Simulation summary

## D022 niobium trialuminide in I4/mmm
DFT (PBEsol) results
theoretical VBM–CBM gap: 0.00 eV
experimental value: NbAl3 (phase not stated): band gap 0 eV (metallic, no gap)

## rocksalt strontium monoselenide, -1.5% (001) biaxial strain
GW (G0W0@PBE) results
theoretical VBM–CBM gap: 3.38 eV
experimental value: unstrained SrSe (NaCl type, Fm-3m): optical gap 3.73 eV (300 K, absorption edge)

## cubic Laves phase Au2Na
DFT-LDA results
volume per atom: 19.4 Å³/atom
experimental value: volume 20.16 Å³/atom (diffraction)

## rorisite (CaClF) in P4/nmm, -3% (001) biaxial strain
DFT (PBEsol) results
remark: without LO-TO splitting
ω_max(Γ): 361 cm^-1

## ordered Ta0.5Nb0.5Al in Fm-3m
DFT (PBEsol) results
density of states within about 0.2 eV of the Fermi energy: 1.027 states/eV per atom
mean magnitude of the group velocity on the Fermi surface: 4.081 10⁵ m/s
Drude ħω_p (rms average over x, y and z): 5.941 eV
direction-averaged ρλ: 7.011 10⁻¹⁶ Ω m²

## calcium carbodiimide in R-3m
DFT (PBE) results
remark: doubtful: it includes the strain energy of another functional's geometry
ΔE_f: -0.90 eV/atom
experimental value: formation enthalpy -352 kJ/mol (298 K)

## alpha-titanium, -0.8% (0001) biaxial strain
PET-MAD-S 1.6 (machine-learned potential) results
strain-induced change in total energy: 1.431 meV per atom
average in-plane stress (tensile positive): -1.648 GPa

## zincblende aluminum monophosphide
DFT (PBEsol) results
lattice constant a: 5.471 angstrom
ρ: 2.351 g/cc
average nearest-neighbour interatomic distance: 2.369 angstrom
average distance d_avg from P to the 4 nearest atoms: 2.369 angstrom
experimental value: a = 5.451 Å (sphalerite, 298 K), density 2.38 g/cm³ (zincblende)

## MgS3Zn2 in P3m1
DFT (PBEsol) results
theoretical VBM–CBM gap: 2.26 eV

## AlCdInO4 in R3m
DFT (r2SCAN) results
remark: doubtful: it includes the strain energy of another functional's geometry
ΔE_f: -2.15 eV/atom

## AlN in F-43m
DFT (PBEsol) results
remark: without LO-TO splitting
ω_max(Γ): 652 cm^-1
experimental value: AlN (F-43m): highest zone-centre phonon 646 cm⁻¹ (film, infrared spectroscopic ellipsometry)

## A15 Mo3Al in Pm-3n
EAM (force field) results
volume per atom: 16.5 Å³/atom

## ordered In0.25Al0.75Sb in P-43m
PET-OMAD-S (machine-learned potential) results
remark: without LO-TO splitting
ω_max(Γ): 316 cm^-1

## rocksalt barium monosulfide, -1% (001) biaxial strain
r2SCAN+D3(BJ) results
remark: doubtful
average electron effective mass: 0.42 m0

## CaIrSi3 in I4mm
DFT (PBEsol) results
room-temperature resistivity: 29.8 μΩ·cm

## AgIrRuTi in P3m1
DFT (r2SCAN) results
ΔE_f: 0.10 eV/atom